1. CdI2-type tin diselenide, at 4 GPa: PBE+D3(BJ) volume 23.3 Å³/atom [experiment: SnSe2 (P-3m1) at ambient pressure: volume 25.74 Å³/atom (diffraction)]
2. Ti4C3N (space group Pm-3m, #221): PBEsol density of states within about 0.2 eV of the Fermi level 0.220 states/eV per atom
3. CrTi6C4Al (space group P-6m2, #187), -0.5% biaxial strain in the (0001) plane: r2SCAN calculated band gap 0.00 eV
4. MnNi4Co5 (space group P3m1), -1.5% uniaxial strain along [1-100]: PBEsol mean transverse strain 0.447 %